- Na$_{2}$CaTa$_{2}$Nb$_{2}$O$_{8}$ (Amm2, no. 38): HSE06 computed band-gap energy 2.08 eV
- FeSeS (P213): HSE06 computed band-gap energy 1.78 eV
- ScGaAl$_{2}$O$_{6}$ (Pna2$_{1}$, no. 33): HSE06 computed band-gap energy 6.02 eV
- ScInSe$_{2}$ (R$\bar{3}$m, no. 166): HSE06 computed band-gap energy 0.49 eV
- NdGd$_{3}$Ge$_{4}$O$_{14}$ (R$\bar{3}$m, no. 166): HSE06 (remark: 4f levels left out) computed band-gap energy 4.56 eV
- BiCuOSe (P4/nmm, no. 129): HSE06 computed band-gap energy 1.13 eV [measured: band gap = 0.82 eV (ZrSiCuAs type)]
- OF2 (Aea2): PBE0 computed band-gap energy 7.14 eV
- NaGaSi$_{3}$As$_{2}$ (R3m, no. 160): HSE06 computed band-gap energy 0.22 eV
- Y$_{4}$CoSc$_{3}$W$_{4}$O$_{24}$ (P1, no. 1): r2SCAN+rVV10 computed band-gap energy 1.48 eV
- PbP2N4 (P63): HSE06 computed band-gap energy 4.01 eV
- SrCaSn$_{2}$O$_{6}$ (Pmmn, no. 59): HSE06 computed band-gap energy 4.28 eV
- w-BAs: HSE06 computed band-gap energy 1.76 eV [measured: BAs (cubic, F-43m): band gap = 1.81 eV]
- CdZnSb2 (P212121): HSE06 computed band-gap energy 0.51 eV
- BaYTiN3 (C2/c): HSEsol computed band-gap energy 2.28 eV
- FeAlN$_{2}$ (P$\bar{4}$m2, no. 115): HSE06 computed band-gap energy 2.16 eV
- KTl$_{6}$In$_{7}$S$_{14}$ (R$\bar{3}$, no. 148): r2SCAN computed band-gap energy 1.18 eV
- AgZn$_{2}$GaO$_{4}$ (I$\bar{4}$2m, no. 121): r2SCAN computed band-gap energy 0.46 eV
- B$_{2}$PS (P$\bar{3}$m1, no. 164): HSE06 computed band-gap energy 1.66 eV
- Na2GaAlSn4 (P21): HSE06 computed band-gap energy 0.81 eV
- rhombohedral SnTe: HSE06 computed band-gap energy 0.49 eV [measured: SnTe (rock salt, Fm-3m): band gap = 0.18 eV]
- zinc-blende BeSe: an optimally tuned hybrid with spin-orbit coupling computed band-gap energy 4.00 eV [measured: band gap = 4.2 eV]
- β-HfB$_{2}$O$_{5}$: HSE06 computed band-gap energy 6.29 eV
- NaSiB6 (Cmce): HSE06 computed band-gap energy 2.90 eV
- Ba2HgMoO6 (I4/m): r2SCANh computed band-gap energy 2.79 eV